LiIrF6 (R-3): theory against experiment

Volume
- calculated, MACE-MPA-0 (machine-learned potential): 14.42 Å³/atom
- calculated, PET-OMat-S (machine-learned potential): 13.87 Å³/atom
- calculated, DFT (PBE): 13.71 Å³/atom
- calculated, SevenNet-l3i5 (machine-learned potential): 14.04 Å³/atom
- calculated, DFT (PBEsol): 13.02 Å³/atom
- calculated, vdW-DF-cx: 12.63 Å³/atom
- calculated, DFT (r2SCAN): 12.28 Å³/atom
- expt.: 12.60 Å³/atom (diffraction)

Lattice constant a
- calculated, DFT (PBE): 5.263 Å
- calculated, DFT (r2SCAN): 4.983 Å
- expt.: 5.061 Å (diffraction)
- expt.: 5.061 Å (299 K, synchrotron powder XRD)

Lattice constant c
- calculated, DFT (PBEsol): 13.56 Å
- calculated, DFT (r2SCAN): 13.61 Å
- calculated, DFT (PBE): 13.71 Å
- expt.: 13.626 Å (diffraction)